Computed values

- 2H-tin(IV) sulfide in P-3m1, -0.5% (0001) biaxial strain: LDA (VWN) theoretical band gap 1.08 eV [experiment: unstrained SnS2 (berndtite, P-3m1): band gap 2.1 eV]
- LaPb₃ in Pm-3m: PBE volume 30.7 Å³ per atom [experiment: volume 29.52 Å³/atom (diffraction)]
- Mg₄SiGe in P4/mmm: PBEsol density 2.578 g/cm³, mean distance to the nearest neighbour 2.743 Å, mean distance from Si to its 8 nearest neighbours 2.742 Å, mean distance from Ge to its 8 nearest neighbours 2.750 Å
- rock-salt SnAs in Fm-3m, at 4.5 GPa: PBEsol lattice constant a 5.611 Å, density 7.282 g/cm³, mean distance to the nearest neighbour 2.805 Å, shortest distance from Sn to its first shell of neighbours 2.805 Å, longest distance from Sn to its first shell of neighbours 2.805 Å, change in volume -5.249 % [experiment: SnAs (rock salt, Fm-3m) at ambient pressure: a = 5.725 Å]